When Cr2MgSe4 [Fd-3m] is calculated with hybrid DFT (HSE06), the calculated band gap is 1.56 eV.
We ran DFT (r2SCAN) on BaSrAlSbO6 [F-43m] and found that its magnetic moment is 0.00 μ_B/atom.
We ran hybrid DFT (HSE06) on ZnK2Te2 [P-4m2] and found that its calculated smallest valence-to-conduction band separation at the same k-point is 1.54 eV. In experiments on ZnK2Te2 (Ibam), the band gap is 3.0 eV (powder, optical).
When Ca3BN3 [P4/mmm] is calculated with DFT (r2SCAN), the magnetic moment is 0.00 μ_B/atom.
When V2Ca2O7 [P-1] is calculated with hybrid DFT (HSE06), the average volume per atom is 13.3 Å³ per atom.
We ran DFT (r2SCAN) on SnNi2Sc2 (010) [Cmmm] (treated as non-magnetic) and found that its surface energy σ is 1.42 J/m2.
When scheelite-type ZnCaF4 is calculated with r2SCAN+rVV10, the formation energy from the elements is -3.44 eV/atom.
When NbTi3C4 [Cmmm] is calculated with DFT (r2SCAN), the bulk elastic modulus is 276 GPa.